DFT results

* AlFe3Li4Mn8O16 (Pmmm, orthorhombic): r2SCAN+U (remark: the magnetic order is undecided) net spin moment 0.09 μB per atom
* Cr3FeO8(221) slab (Cmmm, orthorhombic): r²SCAN γ_surf 0.93 J m-2
* F6NiSr (R-3, rhombohedral): r²SCAN incompressibility 56 GPa
* BiLa2S5 (I4/mmm, tetragonal): r2SCAN+rVV10 E_form -1.52 eV per atom
* palladium(II) disulfate (I4/m, tetragonal): vdW-DF-cx V/N 15.3 Å3/atom
* rhodium monoarsenide (P2_1/c, monoclinic), NSP calculation: r2SCAN+rVV10 V/N 16.0 Å3/atom; vs expt.: RhAs (Pnma): volume = 15.09 Å³/atom (diffraction)
* Ba3N3Ti (P6_3/m, hexagonal): r²SCAN V/N 28.3 Å3/atom
* AlAsO4Sn (Pnnm, orthorhombic), NSP calculation: r2SCAN+rVV10 V/N 13.0 Å3/atom
* AlCo2Fe(103) slab (P4/mmm, tetragonal): r²SCAN E_vac − E_F 4.57 eV
* Be4NiO5 (Pmn21): r2SCAN+U shear modulus μ 145.5 GPa, Young's modulus (Y) 357 GPa
* Hf2PS2 (P-3m1, trigonal): r2SCAN+rVV10 net spin moment 0.00 μB per atom
* yttrium sesquiselenide (R-3c, rhombohedral): r2SCAN+rVV10 density 4.83 g/cc, cohesion energy 5.52 eV per atom; vs expt.: Y2Se3 (Fddd): density = 5.13 g/cm³
* Ag3Bi3NiSc (P3m1, trigonal): r2SCAN+rVV10 E_form -0.23 eV per atom
* MoN2 (P63/mmc): r²SCAN V/N 9.4 Å3/atom
* Cu2IrO4 (P-1, triclinic): r²SCAN highest magnetic moment on any atom 0.60 μ_B, spontaneous magnetization 0.00 T, magnitude of the spin polarisation P at the Fermi energy 0.00 %
* Ga2SiTe5 (C2, monoclinic): r2SCAN+rVV10 calculated band gap E_g 0.91 eV